Computed values

At the GGA-PBEsol level, tetragonal Co4Si in I4/m, #87 (-1.5% uniaxial strain along [001]) shows a lowest optical phonon at the zone centre (negative if imaginary) of 193.8 cm⁻¹. At the r²SCAN level, monoclinic AlGaO3 in C2/m shows a transverse speed of sound in a polycrystal of 4.442 km/s and an elastic Debye temperature of 683.7 K. According to GGA-PBEsol, rock-salt PbSe (-3.6% uniaxial strain along [111]) has a volume of 28.1 Å³ per atom. In the lab, unstrained PbSe (Fm-3m) shows a volume of 28.45 Å³/atom (120 K, diffraction). At the GGA-PBEsol level, MgAl2O4 spinel in Fd-3m, #227 (-4.5% uniaxial strain along [111]) shows a computed smallest direct gap of 5.106 eV. According to GGA-PBEsol, rhombohedral Nb2TiMo4 in R3m, #160 has a bulk modulus of 224 GPa. According to PET-OMat-S+D3(BJ) (machine-learned potential), monoclinic Ga2Sb2Te5Se in Cm, #8 (on the lattice of Ga2Al2Te5Se) has a lowest optical phonon at the zone centre (negative if imaginary) of 29.52 cm⁻¹. At the HSE06+D3(BJ) level, trigonal Sn4Te2S3Se3 in P3m1, #156 shows a computed band gap of 0.73 eV. According to r²SCAN, SrNiSeO6 in P312 has a formation energy of -1.45 eV per atom. At the OFR2 level, Ni7Au in Fm-3m shows a volume of 11.3 Å³ per atom. At the GGA-PBEsol level, monoclinic Cs3RbPd2Te4 in C2, #5 (at 4 GPa) (remark: doubtful) shows a mean electronic relative permittivity of 8.249 and a long-wavelength refractive index (mean over directions) of 2.872. At the LDA level, rhombohedral CsHgSb in R3m, #160 shows a computed band gap of 0.00 eV. According to GGA-PBEsol, Ti3VC2As2 in P3m1 has a formation energy of -0.91 eV per atom. At the r²SCAN level, cubic K2TaBiO6 in Fm-3m, #225 shows a lowest optical phonon at the zone centre (negative if imaginary) of 92.98 cm⁻¹. According to BEEF-vdW, trigonal TiTaAlC in P-3m1, #164 has a formation energy of -0.64 eV per atom. According to GGA-PBEsol, tetragonal ZrNi2Si2 in I4/mmm, #139 has an elastic constant C33 of 293.8 GPa, an elastic constant C44 of 103.7 GPa, a Poisson's ratio (Hill average) of 0.295, a longitudinal speed of sound in a polycrystal of 6.799 km/s, a transverse speed of sound in a polycrystal of 3.668 km/s and an elastic Debye temperature of 513.0 K. At the r2SCAN+rVV10 level, CaMnSi2O6 in R-3 (-3% uniaxial strain along [11-20]) shows a magnetic moment of 0.50 μB per atom.